* Ga6 In1 P4 Sb3 in Cm, uniaxial [010] strain of +1%: r2SCANh optical absorption threshold at 10 per micron 2.324 eV, R at 589 nm 34.88 %, refractive index at 589 nm 3.857, 589 nm extinction coefficient 0.314, refractive index at 193 nm 1.400, 193 nm extinction coefficient 2.854
* MgSn3O4 in P4mm: r2SCAN+rVV10 formation energy -1.71 eV per atom
* Ta3Os in Pm-3n, +1.5% uniaxial strain along [110]: hybrid DFT (HSE06) density of states within about 0.2 eV of the Fermi energy 0.453 states/eV per atom
* ordered Si0.125Ge0.875 in P-4m2, pressurized to 3 GPa: DFT (PBEsol) mean atomic volume 21.7 Å³/atom
* Cd3Zn2Te5 in Cm: DFT (r2SCAN) mean atomic volume 32.4 Å³/atom
* B1 Pt6 V2 in Fm-3m: DFT (PBEsol) calculated electronic band gap 0.00 eV
* Al1 Ga1 In2 Sb4 in Amm2, (001) plane strained biaxially by +0.5%: DFT (r2SCAN) mean atomic volume 32.2 Å³/atom
* C4H10F4GeS2 in P21/c: SevenNet-0+D3(BJ) (machine-learned potential) mean atomic volume 10.1 Å³/atom [expt.: volume 10.28 Å³/atom (120 K, diffraction)]
* Mg3HgZnS5 in R3m: evGW0@r2SCAN calculated smallest direct gap 2.543 eV
* VMnIrRh in Pmmm, +3% biaxial strain in the (001) plane: DFT (PBEsol) (remark: doubtful) a-axis length 3.731 Å, cell length b 3.882 Å, unit-cell edge length c 3.671 Å, theoretical density 12.52 g/cm^3, ⟨dNN⟩ 2.617 Å, shortest Mn–neighbor distance in the first coordination shell 2.617 Å
* RbTlAg2Te2 in P-3m1: PET-MAD-S 1.6 (machine-learned potential) formation energy -0.53 eV per atom
* ScHfPd4Si2 in Amm2: r2SCAN+rVV10 density of states within about 0.2 eV of the Fermi energy 0.414 states/eV per atom
* I1 Na1 O2 in C2/c: MACE-MPA-0 (machine-learned potential) lowest optical phonon frequency at Γ (imaginary shown as negative) 40.02 1/cm
* skutterudite LaOs4As12, uniaxial [111] strain of -1.6%: DFT (PBEsol) mean atomic volume 18.2 Å³/atom
* 4H-SnS2, uniaxial [11-20] strain of +1%: DFT (LDA) median optical excitation energy 5.056 eV
* Mn1 Pt2 Sc1 in P4/mmm: DFT (PBEsol) incompressibility 181 GPa
* Cd3Zn2STe4 in R3m: PET-OMAD-S (machine-learned potential) lowest optical phonon frequency at Γ (imaginary shown as negative) 23.84 1/cm
* In4AlPSb4 in R3m: DFT (r2SCAN) formation energy -0.21 eV per atom
* Cu1 Gd1 O3 in R-3c: DFT (PBEsol) density of states within about 0.2 eV of the Fermi energy 0.248 states/eV per atom, spin polarization near the Fermi level -1.95 %, maximum atom-resolved spin moment 6.790 μB
* thoreaulite (Ta2SnO6), uniaxial [010] strain of -1%: DD-r2SCANH calculated smallest direct gap 3.586 eV
* antifluorite Mg2Si: GLLB-SC calculated electronic band gap 0.64 eV [expt.: band gap 0.77 eV (antifluorite, 0 K)]
* ordered Sn0.75Ge0.25O2 in Immm: B3PW91 calculated smallest direct gap 3.148 eV, median optical excitation energy 11.56 eV
* Fe4 Mn1 Pt3 in Pmm2: hybrid DFT (HSE06) (remark: not the ground state; doubtful: the cell isn't fully relaxed) magnetization M 2.31 μB per atom
* Al1 Ni1 Ti6 in Pm-3: MS-PBEl (remark: doubtful: it includes the strain energy of another functional's geometry) formation energy -0.18 eV per atom